DFT results

Within DFT (PBEsol), B31 NiSi is found to have a formation energy of -0.59 eV/atom. Experimentally, it has a formation enthalpy of -86.3 kJ/mol.
Sc₃IrAg₂ (Cmmm) was studied in r2SCAN meta-GGA, where its formation energy equals -0.57 eV/atom.
Within r2SCAN meta-GGA, VMnCo₄Si₂ (R3̄m) is found to have a formation energy of -0.49 eV/atom.
Within r2SCAN meta-GGA, PdCd2In (F-43m) is found to have a formation energy of -0.18 eV/atom.
Within r2SCAN meta-GGA, Ta₅V (Cmmm) is found to have a formation energy of 0.01 eV/atom.
Within r2SCAN meta-GGA, CaCu (P2₁/m) is found to have a formation energy of -0.11 eV/atom.
La₄Bi₂O (I4/mmm) was studied in r2SCAN+rVV10, where its formation energy equals -1.61 eV/atom.
Within r2SCAN meta-GGA, PrMo₂Si₂C (P4/mmm) is found to have a formation energy of -0.48 eV/atom.
YFe3 (R-3m) was studied in r2SCAN meta-GGA, where its formation energy equals 0.01 eV/atom.
Within r2SCAN meta-GGA, Zr₃TaC₄ (R3̄m) is found to have a formation energy of -0.95 eV/atom.
CuInSnSe₄ (I4̄) was studied in r2SCAN meta-GGA, where its formation energy equals -0.50 eV/atom.
brownmillerite Sr2In2O5 (Ima2) was studied in r2SCAN meta-GGA, where its formation energy equals -2.36 eV/atom.